First-principles data

In2PAs (R3m) was studied in PBE, where its relative energy E$_{rel}$ (reference: R$\bar{3}$m structure) equals -214.7 meV per atom.
Within LDA, InB$_{3}$N$_{2}$As$_{2}$ (Pmm2) (remark: doubtful: it includes the strain energy of another functional's geometry) is found to have a ΔE$_{f}$ of 0.30 eV atom⁻¹.
Within PBEsol, Sb$_{2}$RuFeO$_{6}$ (Pmm2) (remark: doubtful) is found to have a mean atomic volume of 12.7 Å^3/atom.
Mo$_{3}$Ti$_{3}$Ge$_{5}$ (Cm) was studied in PBE, where its density of electronic states g(E) within roughly 0.4 eV on either side of the Fermi level equals 0.816 states/eV per atom.
Within LDA, cobalt monoaluminide (Pm$\bar{3}$m) (lattice parameters set to CoSi values) is found to have a density of electronic states g(E) within roughly 0.2 eV on either side of the Fermi level of 0.416 states/eV per atom, a mean Fermi speed of 3.426 10⁵ m/s and a largest on-site spin moment of 0.000 μ_B.
Within PBE, NiTa$_{3}$Si$_{4}$ (Pm) is found to have a density of electronic states g(E) within roughly 0.2 eV on either side of the Fermi level of 0.449 states/eV per atom.
WAsBr (P$\bar{6}$m2) was studied in rev-vdW-DF2, where its mean atomic volume equals 19.8 Å^3/atom.
Within LDA, Sn$_{3}$ZnO$_{4}$ (P4mm) (at 0.5 gigapascals) (remark: doubtful) is found to have a CBM effective mass of 0.41 m₀.
Within PBEsol, a 2D sheet of TaHfSe$_{4}$ is found to have an electron work function of 4.95 eV.
Bi$_{2}$Sb$_{2}$Se$_{3}$Te$_{3}$ (Cm) (-3% axial strain along [010] at fixed cross-section) was studied in LAK, where its theoretical E$_{g}$ (direct) equals 0.249 eV.
W$_{4}$HfC$_{5}$ (R$\bar{3}$m) was studied in r²SCAN (remark: doubtful: it includes the strain energy of another functional's geometry), where its ΔE$_{f}$ equals -0.06 eV atom⁻¹.
Ge$_{2}$NI (Pmn2$_{1}$) was studied in LDA, where its CBM effective mass equals 0.54 m₀.
A 2D sheet of BiSbSeTe$_{2}$ (biaxially strained in plane by +2%) was studied in rVV10, where its harmonic mean of the directional hole effective masses equals 0.655 m₀, its energy relative to the unstrained structure equals 5.868 meV per atom and its mean in-plane stress (σ$_{xx}$ + σ$_{yy}$)/2 (negative in compression) equals 1.417 N/m.
Measurements on unstrained Pb2SO5 (C2/m) find a volume of 15.61 Å³/atom (diffraction). Within r²SCAN, lanarkite (Pb$_{2}$SO$_{5}$) ((001)-plane biaxial strain: +1%) is found to have a mean atomic volume of 15.9 Å^3/atom.
BiSbSe$_{2}$Te (R3m) ((0001)-plane biaxial strain: +2.4%) was studied in LDA, where its energy relative to the unstrained structure equals 8.242 meV per atom and its mean in-plane stress σ$_{∥}$ (positive = tensile) equals 1.902 GPa.
Within PBEsol, a 2D sheet of Hf$_{2}$SSe$_{3}$ is found to have a ΔE$_{f}$ of -1.39 eV atom⁻¹.
Within rev-vdW-DF2, PtSSe (P3m1) (25% unlike-species pairs, P3m1 ordering) (remark: doubtful: the gap is so narrow that the bands may be crossed or inverted) is found to have a theoretical VBM–CBM gap of 0.05 eV.
Within PBE+D3(BJ), dibismuth tritelluride (R$\bar{3}$m) (+1.5% equibiaxial strain in (0001), other strain components zero) is found to have an energy relative to the unstrained structure of 3.732 meV per atom and a mean in-plane stress σ$_{∥}$ (positive = tensile) of 1.288 GPa.
Measurements on SiC (3C, F-43m) find a smallest direct gap of 6.0 eV (298 K). 4H-SiC (P63mc) (started as P63mc (form 1)) was studied in r²SCAN+D3(BJ), where its theoretical E$_{g}$ (direct) equals 3.797 eV.
Within PBEsol, tantalum diantimonide (C2/m) is found to have a density of electronic states g(E) within roughly 0.4 eV on either side of the Fermi level of 0.204 states/eV per atom.
SnSi$_{5}$C$_{4}$Ge$_{2}$ (P3m1) (-1.2% [1$\bar{1}$00] uniaxial strain) was studied in PBE (remark: doubtful), where its energy relative to the unstrained structure equals 0.946 meV per atom.
HfCoLa$_{2}$O$_{6}$ (Fm$\bar{3}$m) was studied in r²SCAN (remark: not the ground state), where its net spin moment equals 0.30 μB/atom.
SnSi4C (Cm) (-1.5% biaxial strain in the (010) plane) was studied in MACE-MPA-0 (machine-learned potential), where its mean atomic volume equals 19.5 Å^3/atom.
A 2D sheet of WSeTe (biaxially strained in plane by -2.4%) was studied in r²SCAN+rVV10, where its VBM depth below vacuum equals 4.91 eV.
Na$_{6}$AsPSe$_{8}$ (P$\bar{4}$) ((001)-plane biaxial strain: +1.5%) was studied in HSE06@PBE, where its theoretical E$_{g}$ (direct) equals 1.539 eV.
WZrHf$_{2}$C$_{4}$ (C2/m) ((100)-plane biaxial strain: -1%) was studied in r²SCAN, where its unit cell dimension a equals 10.79 angstrom, its unit-cell edge length b equals 3.197 angstrom, its length of lattice vector c equals 5.534 angstrom, its ρ$_{calc}$ equals 12.01 g/cm3, its mean NN distance equals 2.242 angstrom and its shortest center-to-vertex distance in the Zr coordination polyhedron equals 2.292 angstrom.
Within PBE, WMo3N4 (P-3m1) (remark: doubtful: it includes the strain energy of another functional's geometry) is found to have a ΔE$_{f}$ of -0.37 eV atom⁻¹.
In the lab, unstrained MnTe (NiAs type, P63/mmc) shows an ordered moment of 5 μB (for Mn). Within r²SCAN, α-manganese monotelluride (-4.5% [0001] uniaxial strain) is found to have a largest on-site spin moment of 4.221 μ_B.
Within PBE, Ca2NF (R-3m) is found to have a ΔE$_{f}$ of -2.05 eV atom⁻¹.
Experimentally, TlLa3 (Pm-3m) has a volume of 33.75 Å³/atom (diffraction). Within CHGNet 0.3.0 (machine-learned potential), TlLa$_{3}$ (Pm$\bar{3}$m) is found to have a mean atomic volume of 32.9 Å^3/atom.
NbHf$_{3}$S$_{8}$ (P$\bar{4}$m2) was studied in PBE, where its mean atomic volume equals 20.0 Å^3/atom.
1T-hafnium(IV) selenide ((0001)-plane biaxial strain: +1.5%) was studied in CHGNet 0.3.0+D3(BJ) (machine-learned potential), where its energy relative to the unstrained structure equals 2.274 meV per atom and its mean in-plane stress σ$_{∥}$ (positive = tensile) equals 0.982 GPa.